Calculated properties

Li3Sc(BO3)2 (space group P312) was studied in r²SCAN, where its net magnetization equals 0.0 Bohr magnetons per atom. Sr4NiAu (space group Pmc21) was studied in PBEsol, where its net magnetization equals 0.0 Bohr magnetons per atom. Within r²SCAN+rVV10, ZnWN2 (space group P63/mmc) is found to have a net magnetization of 0.0 Bohr magnetons per atom. Cs2CdTe2 (space group Ibam) was studied in r²SCAN+rVV10, where its net magnetization equals 0.0 Bohr magnetons per atom. InGa3O6 (space group R3) was studied in HSE06, where its net magnetization equals 0.0 Bohr magnetons per atom. Within r²SCAN, CeSi (space group Pnma) (remark: the magnetic order is undecided) is found to have a net magnetization of 0.0 Bohr magnetons per atom. Experiment gives it a saturation moment per atom of 0.875 μB (orthorhombic FeB-type, single crystal). Within r²SCAN, libethenite-type zinc hydroxide phosphate is found to have a net magnetization of 0.0 Bohr magnetons per atom. HfSe2I2 (space group C2/m) was studied in r²SCAN+rVV10, where its net magnetization equals 0.0 Bohr magnetons per atom. Fe2Ga2S5 (space group P-3m1) was studied in r²SCAN+rVV10, where its net magnetization equals 0.0 Bohr magnetons per atom. Within r²SCAN, AlWSbO6 (space group P3) is found to have a net magnetization of 0.0 Bohr magnetons per atom. Within optB86b-vdW, Tl2ZnSe2S2 (space group C2) is found to have a net magnetization of 0.0 Bohr magnetons per atom. Within r²SCAN, PdIn2Sn2 (space group P4bm) is found to have a net magnetization of 0.0 Bohr magnetons per atom. Within PBEsol, Th2PoO6 (space group Imm2) is found to have a net magnetization of 0.0 Bohr magnetons per atom. Within r²SCAN, Nb2Pt3Sn3 (space group R3m) is found to have a net magnetization of 0.0 Bohr magnetons per atom. Within r²SCAN+rVV10, RbAgHgS2 (space group Cmme) is found to have a net magnetization of 0.0 Bohr magnetons per atom. ZrCl (zirconium(I) chloride) (space group P-3m1) was studied in optB86b-vdW, where its net magnetization equals 0.0 Bohr magnetons per atom. Within PBE, NbIrAs (space group Pnma) is found to have a net magnetization of 0.0 Bohr magnetons per atom. CaSnSiO5 (space group C2/c) was studied in HSE06, where its net magnetization equals 0.0 Bohr magnetons per atom. D022 TaGa3 was studied in r²SCAN, where its net magnetization equals 0.0 Bohr magnetons per atom. Rb2K2MgP2 (space group R-3m) was studied in r²SCAN+rVV10, where its net magnetization equals 0.0 Bohr magnetons per atom. Within r²SCAN, fluorite-type barium dichloride is found to have a net magnetization of 0.0 Bohr magnetons per atom. Within r²SCAN, Ca3Ga2Ti3O12 (space group Ia-3d) is found to have a net magnetization of 0.0 Bohr magnetons per atom. CeZr2O6 (space group Immm) was studied in r²SCAN+rVV10, where its net magnetization equals 0.0 Bohr magnetons per atom. Within r²SCAN, Sc3Mg2In (space group P-3m1) is found to have a net magnetization of 0.0 Bohr magnetons per atom. Within r²SCAN, LiAgZnS2 (space group P3m1) is found to have a net magnetization of 0.0 Bohr magnetons per atom. Y3Sc3OsTe2 (space group P-62m) was studied in r²SCAN, where its net magnetization equals 0.0 Bohr magnetons per atom. Within r²SCAN, Be4B (space group P4/nmm) is found to have a net magnetization of 0.0 Bohr magnetons per atom. NaLa5Ti5O18 (space group R3) was studied in r²SCAN, where its net magnetization equals 0.0 Bohr magnetons per atom. ReAuP4 (space group C2/m) was studied in r²SCAN, where its net magnetization equals 0.0 Bohr magnetons per atom. Within r²SCAN, ScZr3Ni2 (space group Cmcm) is found to have a net magnetization of 0.0 Bohr magnetons per atom. Within r²SCAN+rVV10, BeSn(PO4)2 (space group P-4) is found to have a net magnetization of 0.0 Bohr magnetons per atom. Within r²SCAN, Bi2SeS2 (space group P3m1) is found to have a net magnetization of 0.0 Bohr magnetons per atom.